Simulation summary

HSE06 run on wurtzite CdTe (P63mc) finished: V/N = 35.4 Å³/atom [expt.: CdTe (F-43m): volume = 34.01 Å³/atom (diffraction)]
EAM (force field) run on Ti2W5 (#166) finished: V/N = 16.4 Å³/atom
HSE06 run on K2CdZrO4 (#82) (remark: doubtful: it relaxed to a cell whose proportions differ from the given one's by over 8%) finished: V/N = 19.2 Å³/atom
PBEsol+SOC run on L12 Pd3Cu finished: V/N = 13.8 Å³/atom
HSE06 run on Zr2TiNb6 (#69), at p = 9 GPa finished: V/N = 17.8 Å³/atom
SCAN run on Al2PSb (#156) finished: V/N = 24.6 Å³/atom
r2SCAN run on SnSiGe4N8 (#6) finished: V/N = 12.6 Å³/atom
PET-OMAD-S+D3(BJ) (machine-learned potential) run on GaBAs2 (P-4m2), at 6 GPa finished: V/N = 16.4 Å³/atom
r2SCAN run on MgHgO2 (#166) finished: V/N = 13.4 Å³/atom
TPSS run on Ta2HfSi6 (#21) finished: V/N = 14.8 Å³/atom
SevenNet-0 (machine-learned potential) run on Ga2Te3 (#11) finished: V/N = 33.1 Å³/atom
PBEsol run on Cd2HgSeTe2 (Cm) finished: V/N = 32.2 Å³/atom
PET-OMat-S (machine-learned potential) run on HfPt2Ni (#123) finished: V/N = 15.3 Å³/atom
r2SCAN run on SrCaAu2Ga2 (#164), -0.75% [1-100] uniaxial strain finished: V/N = 23.1 Å³/atom
r2SCAN run on TiTa3N4 (P-6m2) finished: V/N = 10.5 Å³/atom
HSE06 run on PdCuZn2 (Pmmn) finished: V/N = 13.7 Å³/atom